Computed values

When CoNi4Al5 [Cmmm] is calculated with MACE-MPA-0 (machine-learned potential), the shear modulus (Hill average) is 76.37 GPa, the Young's modulus (Hill average) is 199.9 GPa, the Poisson's ratio (Hill average) is 0.309, the longitudinal speed of sound in a polycrystal is 6.801 km/s, the transverse speed of sound in a polycrystal is 3.578 km/s and the elastic Debye temperature is 521.3 K.
When CoNi4Cu [Cm] is calculated with MACE-MPA-0 (machine-learned potential), the shear modulus (Hill average) is 82.31 GPa, the Young's modulus (Hill average) is 215.2 GPa, the highest zone-centre vibration of the computed cell is 275.3 cm⁻¹, the energy of mixing from Co5Cu and Ni5Cu in the Cm structure is -10.22 meV/atom, the Poisson's ratio (Hill average) is 0.307 and the longitudinal speed of sound in a polycrystal is 5.755 km/s.
When CoAgCu [I4mm] is calculated with EAM (force field), the shear modulus (Hill average) is 39.65 GPa, the Young's modulus (Hill average) is 108.0 GPa, the elastic constant C11 is 193.0 GPa, the elastic constant C12 is 79.92 GPa, the elastic constant C13 is 119.8 GPa and the elastic constant C33 is 151.3 GPa.
We ran PET-OMAD-S (machine-learned potential) on ordered Sc0.5In0.5N [R-3m] and found that its shear modulus (Hill average) is 102.8 GPa, its Young's modulus (Hill average) is 258.6 GPa, its elastic constant C11 is 353.4 GPa, its elastic constant C12 is 110.0 GPa, its elastic constant C13 is 87.65 GPa and its elastic constant C33 is 328.9 GPa.
We ran r²SCAN on ZnGe2O5 [Cmcm] and found that its shear modulus (Hill average) is 71.86 GPa, its Young's modulus (Hill average) is 192.4 GPa, its highest zone-centre vibration of the computed cell is 861.6 cm⁻¹, its Poisson's ratio (Hill average) is 0.339, its longitudinal speed of sound in a polycrystal is 7.216 km/s and its transverse speed of sound in a polycrystal is 3.565 km/s.
When HfTiN2Cl2 [Pmm2] is calculated with PBE+D3(BJ), the shear modulus (Hill average) is 34.32 GPa and the Young's modulus (Hill average) is 82.43 GPa.
We ran PET-OMAD-S (machine-learned potential) on B2 LiAg and found that its shear modulus (Hill average) is 14.49 GPa, its Young's modulus (Hill average) is 39.50 GPa, its highest zone-centre vibration of the computed cell is 394.7 cm⁻¹ and its Poisson's ratio (Hill average) is 0.363.
When Sn4S6TeSe [R3m] is calculated with PBEsol, the shear modulus (Hill average) is 23.04 GPa, the Young's modulus (Hill average) is 57.64 GPa, the highest zone-centre vibration of the computed cell is 299.0 cm⁻¹, the energy of mixing from Sn2S3Se and Sn2S3Te in the R-3m structure is 3.326 meV/atom, the Poisson's ratio (Hill average) is 0.251 and the longitudinal speed of sound in a polycrystal is 3.766 km/s.
When Ga3Al3AsP2Sb3 [P31m] is calculated with PET-MAD-S 1.6+D3(BJ) (machine-learned potential), the shear modulus (Hill average) is 35.38 GPa, the Young's modulus (Hill average) is 89.90 GPa, the highest zone-centre vibration of the computed cell is 380.6 cm⁻¹, the energy of mixing from GaAlAsSb and GaAlPSb in the P3m1 structure is -1.618 meV/atom, the Poisson's ratio (Hill average) is 0.271 and the Vickers hardness (empirical estimate) is 5.342 GPa.
When LuScGa2O6 [P-3m1] is calculated with PBEsol, the shear modulus (Hill average) is 83.61 GPa, the Young's modulus (Hill average) is 219.0 GPa, the highest zone-centre vibration of the computed cell is 685.4 cm⁻¹, the Poisson's ratio (Hill average) is 0.309, the longitudinal speed of sound in a polycrystal is 6.744 km/s and the transverse speed of sound in a polycrystal is 3.542 km/s.
When InAlGa2O6 [R3] is calculated with PBE, the shear modulus (Hill average) is 81.54 GPa, the Young's modulus (Hill average) is 213.5 GPa, the elastic constant C11 is 334.8 GPa, the elastic constant C12 is 153.4 GPa, the elastic constant C13 is 104.8 GPa and the elastic constant C33 is 295.9 GPa.
We ran PBE on LuSc3Ga2Al2O12 [R3] and found that its shear modulus (Hill average) is 79.73 GPa, its Young's modulus (Hill average) is 206.1 GPa, its elastic constant C11 is 323.3 GPa, its elastic constant C12 is 155.9 GPa, its elastic constant C13 is 88.12 GPa and its elastic constant C33 is 224.2 GPa.
When ordered Sn0.5Ge2.5N4 [Pm] is calculated with PBEsol, the shear modulus (Hill average) is 64.90 GPa, the Young's modulus (Hill average) is 169.3 GPa, the highest zone-centre vibration of the computed cell is 914.9 cm⁻¹, the energy of mixing from Sn3N4 and Ge3N4 in the P63/m structure is 37.66 meV/atom, the Poisson's ratio (Hill average) is 0.304 and the Vickers hardness (empirical estimate) is 9.800 GPa.
We ran PET-OMat-S (machine-learned potential) on cubic SrTiO3 [Pm-3m] and found that its shear modulus (Hill average) is 107.5 GPa, its Young's modulus (Hill average) is 266.0 GPa, its elastic constant C11 is 311.6 GPa, its elastic constant C12 is 97.56 GPa, its elastic constant C44 is 107.8 GPa and its Poisson's ratio (Hill average) is 0.237. Experimentally, it has a shear modulus of 116.78 GPa (perovskite, cubic, 298 K, Hill average of single-crystal constants, ultrasonic pulse), a Young's modulus of 285 GPa, a C11 of 316 GPa (cubic, single crystal, 298 K, adiabatic), a C12 of 100.64 GPa (cubic, single crystal, 298 K), a C44 of 122 GPa (cubic perovskite, single crystal, 300 K, resonant ultrasound spectroscopy) and a Poisson's ratio of 0.237.
When V2HfTa2C5 [Immm] is calculated with PET-OMAD-S (machine-learned potential), the shear modulus (Hill average) is 168.2 GPa, the Young's modulus (Hill average) is 420.4 GPa, the Poisson's ratio (Hill average) is 0.250, the longitudinal speed of sound in a polycrystal is 6.690 km/s, the transverse speed of sound in a polycrystal is 3.864 km/s and the elastic Debye temperature is 586.0 K.
We ran MACE-MPA-0 (machine-learned potential) on La3In4I [I4/mcm] and found that its shear modulus (Hill average) is 27.46 GPa, its Young's modulus (Hill average) is 69.91 GPa, its elastic constant C11 is 88.23 GPa, its elastic constant C12 is 26.96 GPa, its elastic constant C13 is 31.93 GPa and its elastic constant C33 is 106.8 GPa.